First-principles data

Calculations on In2AlSb3 (P3m1) with HSE06 yield a theoretical direct band gap of 0.459 eV.
With MACE-MPA-0 (machine-learned potential), we obtain for Hf4CP3 (Pmmm) a Voigt–Reuss–Hill shear modulus of 92.55 GPa and a Hill Young's modulus E_H of 230.2 GPa.
Calculations on HfPdSi (Pnma) with PBEsol yield a cell volume per atom of 15.7 A^3/atom. As measured, it has a volume of 16.05 Å³/atom (diffraction).
With PBEsol, we obtain for Al3PAs2 (Imm2) ([010] axis strained uniaxially by -0.5%) a cell length a of 3.968 Å, a unit-cell parameter b of 11.84 Å, a c of 5.622 Å, a calculated density of 3.292 g/cm³, a mean nearest-neighbour distance of 2.399 Å and a minimum distance from P to its nearest neighbors of 2.369 Å.
Calculations on FeTeSe (Pmn21) (-1.5% uniaxial strain along [010]) with PBE yield a frequency of the lowest Γ-point optical mode (negative values denote imaginary frequencies) of 122.4 cm⁻¹.
With PET-OMat-S (machine-learned potential), we obtain for Sn2Si3 (Cm) (+2% biaxial strain in the (001) plane) an energy relative to the unstrained structure of 6.958 meV atom⁻¹ and a mean in-plane stress σ_∥ (positive = tensile) of 2.083 GPa.
Calculations on V2Fe2Nb2Sn5 (Ibam) with PBE yield a cell length a of 8.497 Å, a unit-cell parameter b of 17.47 Å and a c of 5.353 Å.
Calculations on Bi3Sb (Pm) with LDA yield a cell volume per atom of 33.2 A^3/atom.
Calculations on ordered In0.5Ga0.5N (Cm) ([001] axis strained uniaxially by -3%) with PBEsol yield a cell volume per atom of 13.1 A^3/atom.
Calculations on MgCuO2 (P-6m2) (under biaxial strain of +2% in the (0001) plane) with r²SCAN yield a cell volume per atom of 11.1 A^3/atom.
With PET-OMAD-S+D3(BJ) (machine-learned potential), we obtain for Ir2ZnB2 (I4/mmm) (under biaxial strain of -1.2% in the (001) plane) an energy relative to the unstrained structure of 2.969 meV atom⁻¹ and a mean in-plane stress σ_∥ (positive = tensile) of -3.718 GPa.
Calculations on CuAl3 (C2/m) with CHGNet 0.3.0 (machine-learned potential) yield a cell volume per atom of 15.2 A^3/atom.
Calculations on bcc Fe (Im-3m) with LDA+SOC yield a net spin moment of 2.17 μB/atom. In experiments on Fe (Im-3m), the saturation moment per atom is 2.22 μB (magnetization).
Calculations on Mn4N (Pm-3m) with PBEsol (remark: doubtful) yield an E_form of -0.22 eV per atom. When Mn4N (Pm-3m) is measured, the formation enthalpy is -128.7 kJ/mol, or -0.2668 eV/atom (298 K).
With r2SCAN+D3(BJ), we obtain for a 2D slab of SnCdSe2 (+3% uniaxial strain along the shortest lattice vector, other dimensions fixed) a direction-averaged hole mass m_h (harmonic mean) of 0.693 m₀, an energy relative to the unstrained structure of 4.274 meV atom⁻¹ and a 2D uniaxial stress σ (positive in tension) of 0.823 N/m.
With r²SCAN, we obtain for PbRuO3 (Pm-3m) a net spin moment of 0.45 μB/atom.
With WC, we obtain for ordered NiGe0.5Si0.5 (Pmm2) ([100] axis strained uniaxially by +1%) a cell volume per atom of 12.2 A^3/atom.
With MACE-MPA-0 (machine-learned potential), we obtain for delta1-MoN (remark: without LO-TO splitting) a highest-frequency Γ mode without LO–TO splitting of 520 cm⁻¹.
Calculations on WSnS4 (Imma) with r²SCAN yield an E_form of -0.51 eV per atom.
With PBE+D3(BJ), we obtain for trigonal Te (P3221) (+3.6% uniaxial strain along [0001], other dimensions held) an energy relative to the unstrained structure of 10.73 meV atom⁻¹ and a uniaxial stress (tension positive) of 2.897 GPa.
Calculations on β-InSe (under biaxial strain of -1.5% in the (0001) plane) with PBE+D3 yield a direction-averaged hole mass m_h (harmonic mean) of 0.166 m₀, an energy relative to the unstrained structure of 3.328 meV atom⁻¹ and a mean in-plane stress σ_∥ (positive = tensile) of -1.198 GPa. Measurements on unstrained InSe (hexagonal) find a hole mass of 0.5 m_e (in the basal plane).
Calculations on MgCd4O5 (I-4m2) with r²SCAN (remark: doubtful: it includes the strain energy of another functional's geometry) yield an E_form of -1.50 eV per atom.
With PBE, we obtain for NiSi (Cmmm) (using the TiSi cell parameters) a DOS within ~0.2 eV of E_F of 0.831 states/eV per atom and a highest spin magnetic moment among all atomic sites of 0.000 μ_B.
With PBEsol, we obtain for Li3Ag (Fm-3m) an elastic stiffness constant C44 of 21.64 GPa and a Hill-averaged Poisson ratio of 0.368.